Computed values

Br1 Cs2 I1 (space group Fm-3m) was studied in WC (remark: without LO-TO splitting), where its highest zone-center phonon equals 75 cm⁻¹.
Within PBEsol, N2 S1 Zr2 (space group P63/mmc) (shear strain of +2.25% between the [1-100] and [11-20] directions) is found to have a calculated band gap of 0.54 eV. In experiments on N2 S1 Zr2 (P63/mmc), the optical gap is 2.9 eV (film, nanostructure, 99 nm, ellipsometry).
Within HSE06, Hf1 O8 Ti2 Zr1 (space group P422) (uniaxial strain ∥ [110]: -4.5%, transverse dimensions constant) is found to have a calculated smallest direct gap of 4.662 eV.
Within PBEsol, Mg1 O6 Sn2 Zn1 (space group R3) (biaxial ε∥ = +2.4%, (0001) plane) is found to have an electron effective mass of 0.22 electron masses.
Within PBEsol, In3 Lu1 (space group Pm-3m) is found to have a lowest optical phonon at the zone centre (negative if imaginary) of 89.85 cm⁻¹.
Cd1 Cu2 O4 Sn1 (space group P-3m1) was studied in r²SCAN, where its volume equals 14.5 Å³ per atom.
ZB indium phosphide (biaxial ε∥ = -1%, (001) plane) was studied in PET-OMat-S+D3(BJ) (machine-learned potential), where its lowest optical phonon at the zone centre (negative if imaginary) equals 298.8 cm⁻¹.
Within PBEsol, Al2 Co1 Ru1 (space group P4/mmm) (biaxially strained by -2.4% in the (001) plane, cell otherwise fixed) (remark: without LO-TO splitting) is found to have a highest zone-center phonon of 410 cm⁻¹.
Within LAK, C1 N1 Nb2 (space group P4/mmm) is found to have a volume of 11.2 Å³ per atom.
FePt2Au (space group P4/mmm) was studied in PBE (remark: not the ground state), where its calculated band gap equals 0.00 eV.
tetragonal tin monophosphide was studied in BLYP (remark: doubtful: it includes the strain energy of another functional's geometry), where its formation energy equals 0.13 eV per atom.
Within LDA, Hf1 O4 Sn1 (space group Cmmm) is found to have a calculated band gap of 2.00 eV.